Calculated properties

Crystal, Space group, System, expt., Theory, Remark, Result
trigonal Al2Ni, P-3m1, -, -, MEAM (force field), -, lowest zone-centre optic mode frequency (negative when imaginary) 205.0 1/cm
γ-indium(II) selenide, R3m, -, smallest direct gap = 1.35 eV (rhombohedral), LDA (VWN), doubtful: the gap is so narrow that the bands may be crossed or inverted, calculated direct band gap 0.100 eV
trigonal AlB2N3, P3m1, -, -, rVV10, -, lattice parameter a 2.631 Å; lattice constant c 18.12 Å; calculated density 2.771 g/cm^3; mean NN distance 1.626 Å
K2TaNbO6, Fm-3m, -, -, PBEsol, -, B_0 197 GPa
monoclinic MoWS2Se2, Cm, +1.5% equibiaxial strain in (100), "MoWS2Se2 (alloy, P63/mmc): optical gap = 1.74 eV (nanostructure, UV-Vis absorbance)", PBE0@PBE, -, calculated direct band gap 2.567 eV
rhombohedral InBNSb, R3m, under uniaxial strain of +1.5% in the [11-20] direction, -, PBEsol, -, volume 17 Å³/atom
trigonal Mg3SeTe2, P3m1, -, -, PET-OMAD-S (machine-learned potential), -, arithmetic mean of the Voigt and Reuss shear moduli 11.17 GPa; Hill-averaged Young's modulus 30.45 GPa; single-crystal elastic constant C11 55.94 GPa; single-crystal elastic constant C12 30.61 GPa; single-crystal elastic constant C13 25.64 GPa; single-crystal elastic constant C33 58.85 GPa
cubic strontium dichloride, -, -, band gap = 7.5 eV (Cl K and L2), PBEsol, -, calculated E_g 5.3 eV
InGa2As2Sb, Imm2, -1% biaxial strain in the (001) plane, -, PBEsol, -, volume 26 Å³/atom
Re2SSe3, -, 2D sheet, -, LDA, doubtful, workfunction 4.7 eV
rhombohedral Zr3HfC3N, R3m, +1.6% equibiaxial strain in (0001), -, rev-vdW-DF2, -, calculated E_g 0.0 eV
α-quartz silicon(IV) oxide, -, -, band gap = 8.9 eV (α-quartz), LDA, -, calculated E_g 5.7 eV